Simulation summary

## beta-PbO2 (P42/mnm)
SOGGA results
remark: without LO-TO splitting
highest phonon wavenumber at q = 0 (without LO–TO splitting): 620 1/cm
experiment: highest zone-centre phonon = 653 cm⁻¹ (Raman)

## AlBGa2N3P (Pm, #6)
DFT-PBEsol results
K0: 177 GPa

## CaCdAsH (P63mc), +1% uniaxial strain along [11-20]
hybrid DFT (HSE06) results
theoretical energy gap: 1.8 eV

## Cd4PdSr (P-6m2, #187)
vdW-DF-cx results
electronic density of states near the Fermi level (within about 0.2 eV): 0.515 states/eV per atom